Computed values

Crystal; Symmetry; System; Method; Remark; Mean high-frequency relative permittivity; experimental value
SrTiO₃; Amm2; ε_[100] = +1.6%, uniaxial; LDA; doubtful: the cell may not be fully relaxed; 6.312; unstrained SrTiO3 (cubic perovskite, Pm-3m): electronic permittivity 5.1 (single crystal, ellipsometry)